Calculated properties

| crystal | symmetry | case | experiment | theory | remark | result |
|---|---|---|---|---|---|---|
| Ga₅In₂P₇ | R3m | - | - | HSEsol | - | conduction-band effective mass 0.20 mₑ |
| Gd2Si2O7 | C2/m | +1.5% biaxial strain in the (100) plane, other dimensions held | - | rigid-ion Morse (force field) | without LO-TO splitting | highest phonon wavenumber at q = 0 (without LO–TO splitting) 962 cm^-1 |
| CsRbCaBr4 | I4mm | - | - | rSCAN | - | computed band gap 4.83 eV |
| Sc₂Se₃ | P3̄m1 | - | - | PET-MAD-S 1.6+D3(BJ) (machine-learned potential) | - | frequency of the lowest Γ-point optical mode (negative values denote imaginary frequencies) 63.70 cm^-1 |
| hexagonal Na₃Sb | P6₃/mmc | external pressure of 8 GPa | - | PBEsol | - | frequency of the lowest Γ-point optical mode (negative values denote imaginary frequencies) -26.19 cm^-1 |
| wurtzite GaP | P6₃mc | - | GaP (wurtzite, P63mc): band gap = 2.13 eV (nanostructure, 4 K) | LDA | - | computed Eg (direct) 1.259 eV |
| AlMnO₃ | R3̄ | - | - | HSE06 | not the ground state | magnetic moment 0.80 μB per atom |
| Zr2Pt2GaSb | I-42d | at 4 GPa | - | PBEsol | - | computed Eg (direct) 1.130 eV |